Computed values

| Formula | Space group | Case | Method | Remark | Result | lab value |
|---|---|---|---|---|---|---|
| LaN2 | Fm-3m | - | LDA | - | theoretical band-gap energy 0.00 eV | - |
| B1 SrTe | - | +2.4% biaxial strain parallel to (110), zero out-of-plane strain | PBE | - | theoretical direct band gap 2.460 eV | unstrained SrTe (Fm-3m): smallest direct gap 3.6 eV (optical spectroscopy) |
| zincblende AlSb | - | +1.5% (001) biaxial strain | r2SCAN | - | strain energy E_s 3.552 meV per atom; average in-plane stress (tensile positive) 1.266 GPa | - |
| ordered In0.5Al0.5P0.5As0.5 | Pmm2 | -1.5% (001) biaxial strain | PET-OMAD-S (machine-learned potential) | - | strain energy E_s 3.146 meV per atom; average in-plane stress (tensile positive) -1.414 GPa | - |
| W2MoC3 | P-6m2 | - | r2SCAN | - | heat of formation -0.23 eV atom⁻¹ | - |
| α-MoB2 | P6/mmm | - | PBEsol | - | V/N 8.6 Å^3/atom | volume 8.36 Å³/atom (diffraction) |
| wurtzite ZnTe | P63mc | -2.4% biaxial strain in the (0001) plane | AM05 | doubtful | average in-plane stress (tensile positive) -2.551 GPa | - |
| sphalerite ZnSe | - | +1.5% (001) biaxial strain | PBE | - | theoretical direct band gap 1.247 eV | ZnSe (F-43m): band gap 2.7 eV (p-type) |
| GaAl3N4 | I-42m | -4.5% biaxial strain in the (100) plane | PBE | doubtful | directional harmonic mean hole mass ⟨1/m_h*⟩⁻¹ 0.637 m0 | - |
| TiIrCoAl | P4mm | - | PET-OMat-S (machine-learned potential) | - | elastic modulus C44 99.29 GPa; ν_VRH 0.318; speed of sound (longitudinal, polycrystalline) 5.364 km/s; transverse sound velocity v_t of the polycrystalline aggregate 2.770 km/s; θ_D from elastic constants 387.2 K | - |
| KLiTe | P4/nmm | under an applied pressure of 4 GPa | r2SCANh | - | theoretical band-gap energy 4.05 eV | - |
| YSeH | P-6m2 | +1.6% axial strain in the [11-20] direction | GW (G0W0 from PBE) | - | theoretical direct band gap 2.869 eV | - |